Relaxed structures from a DFT study of 2H-WSe2 (P63/mmc) with Sb on 2.08% of the Se sites (6.7×10²⁰ cm⁻³); bulk layered crystal, periodic array of neutral dopants, at the undoped r2SCAN+rVV10 lattice

They can include metastable forms, forms that only their symmetry keeps from distorting, and reference structures, such as a clean host or a free molecule. Many lattices were held, and may come from another functional.

A doped cell (1 Sb, 47 Se and 24 W atoms), relaxed in r2SCAN+rVV10 on the undoped crystal's lattice:
72
Lattice="-9.9001 -5.7158 0 -9.9001 5.7158 0 0 0 -13.1509" pbc="T T T"
Se -8.249 -4.762 -11.539
Se -13.2 -1.904 -11.539
Se -9.9 -1.904 -11.539
Se -6.601 -1.906 -11.539
Se -3.299 -1.905 -11.54
Se -14.851 0.952 -11.539
Se -11.55 0.951 -11.539
Se -8.249 0.952 -11.539
Se -4.951 0.953 -11.539
Se -1.65 0.951 -11.54
Se -9.901 3.811 -11.54
Se -6.599 3.81 -11.539
W -9.899 -3.809 -9.873
W -6.6 -3.81 -9.87
W -18.149 -0.952 -9.873
W -14.85 -0.953 -9.87
W -11.55 -0.953 -9.87
W -8.25 -0.953 -9.87
W -4.952 -0.952 -9.873
W -1.65 -0.953 -9.868
W -13.2 1.904 -9.873
W -9.9 1.904 -9.873
W -6.6 1.905 -9.87
W -3.301 1.906 -9.873
Se -11.55 -4.759 -8.207
Se -8.25 -4.763 -8.203
Se -13.2 -1.906 -8.203
Se -9.9 -1.906 -8.203
Se -6.599 -1.905 -8.203
Se -3.304 -1.908 -8.207
Se -14.85 0.953 -8.203
Se -11.55 0.952 -8.203
Se -8.251 0.953 -8.203
Se -4.95 0.953 -8.203
Se -9.896 3.808 -8.207
Se -6.601 3.811 -8.203
Sb -1.65 -0.953 -5.229
Se -13.203 -3.806 -4.945
Se -9.897 -3.806 -4.945
Se -6.597 -3.809 -4.944
Se -18.145 -0.952 -4.945
Se -14.85 -0.953 -4.946
Se -11.55 -0.956 -4.944
Se -8.25 -0.953 -4.946
Se -4.955 -0.952 -4.945
Se -13.202 1.9 -4.945
Se -9.898 1.9 -4.945
Se -6.603 1.907 -4.944
W -8.246 -4.761 -3.28
W -11.55 -4.748 -3.279
W -16.497 -1.904 -3.275
W -13.203 -1.903 -3.275
W -9.897 -1.903 -3.275
W -6.604 -1.904 -3.275
W -3.313 -1.913 -3.279
W -14.85 0.949 -3.275
W -11.55 0.948 -3.28
W -8.25 0.949 -3.275
W -4.954 0.955 -3.28
W -9.887 3.803 -3.279
Se -9.892 -3.808 -1.61
Se -6.6 -3.81 -1.612
Se -14.85 -0.953 -1.608
Se -11.55 -0.953 -1.612
Se -8.25 -0.953 -1.608
Se -1.65 -0.953 -1.644
Se -18.144 -0.947 -1.61
Se -4.956 -0.947 -1.61
Se -13.198 1.897 -1.61
Se -9.902 1.897 -1.61
Se -6.6 1.905 -1.612
Se -3.308 1.908 -1.61
